Computed values

Ga₃Se₂S (P3m1), biaxially strained by -0.75% in the (0001) plane
functional: DD-RSH-CAM
calculated bandgap energy: 2.3 eV

LuMn₆Se₈ (Fm3̄m), +2% strain applied along the [111] axis
functional: PBEsol+DMFT
remark: not the ground state
maximum long-time d-shell magnetic moment in the paramagnetic phase: 4.263 Bohr magnetons
largest instantaneous d-shell magnetic moment: 4.328 Bohr magnetons

Mg₄LaIn₃ (P4/mmm)
functional: GGA-PBEsol
remark: without LO-TO splitting
highest optical phonon frequency at Γ: 244 1/cm

Zr2RuGe2 (P4/mbm), +1% uniaxial strain along [110], other dimensions held
functional: GGA-PBEsol
density of states within about 0.2 eV of the Fermi energy: 0.352 states/eV per atom
total energy per atom referenced to zero strain: 1.716 meV/atom
uniaxial stress σ (positive in tension): 3.124 GPa

Hf₂Zr₃N₄ (P3̄m1), biaxially strained by +1.5% in the (0001) plane
functional: r2SCAN-L
calculated bandgap energy: 0.0 eV

Mg₂Ti₄CN (P3̄m1), lattice parameters set to Mg₂Zr₄CN values
functional: r²SCAN
density of states within about 0.2 eV of the Fermi energy: 0.819 states/eV per atom

Sc₃TeS₂ (P3̄m1), ε_biax = -2.25% in the (0001) plane, all other strains zero
functional: r2SCAN+D3(BJ)
density of states within about 0.4 eV of the Fermi energy: 0.535 states/eV per atom
total energy per atom referenced to zero strain: 11.30 meV/atom
direction-averaged in-plane stress σip (positive for tension): -3.647 GPa

CaMnO2 (P4/mmm), spins up-up-down-down
functional: GGA-PBEsol
calculated bandgap energy: 0.0 eV

α-Bi₂SeO₅, biaxially strained by +1.5% in the (010) plane
functional: r²SCAN
calculated min. direct gap: 3.536 eV

AgPtAu6 (I4/mmm), +1.5% biaxial strain in the (110) plane
functional: r²SCAN
cell length a: 4.139 Å
lattice parameter c: 16.20 Å
crystal density: 17.78 g/cm³
mean distance to the closest neighbouring atom: 2.867 Å
min. Ag–1NN distance: 2.865 Å
distance from silver to the furthest atom in its first coordination sphere: 2.982 Å

Y₂Pt₂O₅ (P4₂/m)
functional: PET-OMat-S (machine-learned potential)
B0: 142 GPa

CaAgAs (P-62m)
functional: LDA
relative total energy (P63mc phase taken as zero): -42.60 meV/atom

RhSeSO8 (Cm), at 2 GPa
functional: B3LYP
net spin moment: 0.1 μB per atom

AlCu5 (P2/m)
functional: SevenNet-l3i5 (machine-learned potential)
Hill shear modulus: 36.11 GPa
aggregate Young's modulus Y (VRH): 99.82 GPa
isotropic Poisson ratio (VRH): 0.382
longitudinal sound velocity vl (polycrystalline): 4.943 km s⁻¹
aggregate shear-wave velocity VS: 2.160 km s⁻¹
elastic Debye temperature θD: 314.4 K

beta-molybdenum digermanide, -0.8% strain applied along the [110] axis
functional: r²SCAN
atomic volume: 15 Å³/atom
expt.: unstrained MoGe2 (Pnma): volume = 15.65 Å³/atom (diffraction)

In2Cu2Hf2Se5S (Pm), +3% uniaxial strain along [100], other dimensions held
functional: r²SCAN
mean distance to the closest neighbouring atom: 2.615 Å
min. Cu–1NN distance: 2.287 Å
distance from copper to the furthest atom in its first coordination sphere: 2.673 Å